Calculated properties

compound, symmetry, case, theory, remark, result, measured
HfZr2TiO8, Pm, "Si_Ti defect, 1 in every 4 substituted", DFT (PBE), -, lattice constant a 5.649 Å; lattice constant b 3.415 Å; lattice constant c 6.468 Å; mean distance from the doped site to its 7 nearest neighbours 2.035 Å; change in volume per atom 2.485 %, -
scrutinyite-type SnO2, -, "In_Sn defect, 1 in every 8 substituted", hybrid DFT (HSE06), -, calculated widest gap near the Fermi level 2.077 eV; calculated gap between filled and empty levels 0.000 eV; net spin moment of the cell 1 μB; largest spin moment on one atom 0.223 μB, "SnO2 (Pbcn): band gap = 3.74 eV (film, optical transmission)"
HfSe2, P-3m1, "Cl_Se defect, biaxial ε_∥ = -0.75% on (0001), doping level 1/18", rev-vdW-DF2, doubtful: it includes the strain energy of another functional's geometry, substitution energy -0.7 eV, -
Bi5SbTe9, Cm, -, HSE06@PBE, -, calculated smallest direct gap 0.494 eV, -
Ta3NbC4 (010) surface, C2/m, 7.9 Å slab, DFT (PBEsol), -, density of states within about 0.2 eV of the Fermi level 0.497 states/eV per atom, -
MgBeO2 (11-20) surface, P3m1, 4.5 Å slab, DFT (PBEsol), -, surface energy 0.9 J/m2, -
PbSi3, R3m, -, DFT (PBE), -, density of states within about 0.4 eV of the Fermi level 0.133 states/eV per atom, -
TiO2, C2, "F_O defect (site 3 of 5), 1 in every 16 substituted", revTPSS, -, calculated widest gap near the Fermi level 3.675 eV; calculated gap between filled and empty levels 0.000 eV, "undoped TiO2 (anatase, I41/amd): band gap = 3.2 eV (bulk value)"
TaN, P6_3/mmc, -, rev-vdW-DF2, -, density of states within about 0.4 eV of the Fermi level 0.244 states/eV per atom, -
Bi3SbSeSTe4, -, "Sb_Bi^{×} defect (next to 1 Se and 5 Te) in a sheet, 20-atom host supercell", hybrid DFT (HSE06), doubtful, ionization potential 5.5 eV, -
orthorhombic BaCeO3 (001) surface, Pnma, 9.3 Å slab, DFT (PBEsol), -, ionization potential 5.1 eV, -
Cu2InScO4 (11-20) surface, P-3m1, 5.0 Å slab, DFT (PBE), -, electron affinity 3.9 eV, -
α-Ge3N4, -, "Al_Ge defect (site 2 of 2), 1 in every 12 substituted", DFT (PBEsol), -, substitution energy -0.8 eV, -
CoNi2, P-3m1, -, PET-OMat-S (machine-learned potential), without LO-TO splitting, highest zone-center phonon 270 cm-1, -
α-GeSe, Pnma, "sheet, 1L", DFT (r2SCAN), -, electron affinity 3.3 eV, GeSe (Pnma): electron affinity = 4.27 eV (ionisation energy less the band gap)
Y2ScInN4, R3m, -, DFT (LDA), doubtful: it includes the strain energy of another functional's geometry, formation energy -1.8 eV/atom, -
WSeTe, P63mc, "sheet, 3 layers", HSE06@PBE, "doubtful: the step to a band edge, which was taken from another method's bands, may not hold here", calculated band gap 0.7 eV, -
Sc2BC2, I4/mmm, "neutral N interstitial, under -0.75% of biaxial strain in the (001) plane, 25-atom cell, from the pure elements", DFT (PBEsol), -, formation energy 0.2 eV, -
chalcopyrite CuInSe2 (110) surface, -, 6.1 Å slab, hybrid DFT (HSE06), -, electron affinity 4.2 eV, "CuInSe2 (chalcopyrite, I-42d): electron affinity = 4.58 eV (300 K)"
RhCo, R-3m, "(11-20) surface, 6.5 Å film", DFT (PBEsol), -, density of states within about 0.2 eV of the Fermi level 1.511 states/eV per atom; spin polarisation near the Fermi level -19.31 %; largest spin moment on one atom 1.923 μB, -
InGaSb2, P3m1, "Cd_In defect, 1 in every 9 substituted", DFT (r2SCAN), -, substitution energy 0.5 eV, -
W2B, I4/mcm, -2% biaxial strain in the (001) plane, DFT (PBE), -, density of states within about 0.4 eV of the Fermi level 0.545 states/eV per atom, -
CaC2-II, C2/c, -, DFT (r2SCAN), -, calculated smallest direct gap 3.000 eV, -
β-InSe, P6_3/mmc, "sheet, N = 2 layers", r2SCAN+D3(BJ), -, ionization potential 5.9 eV, -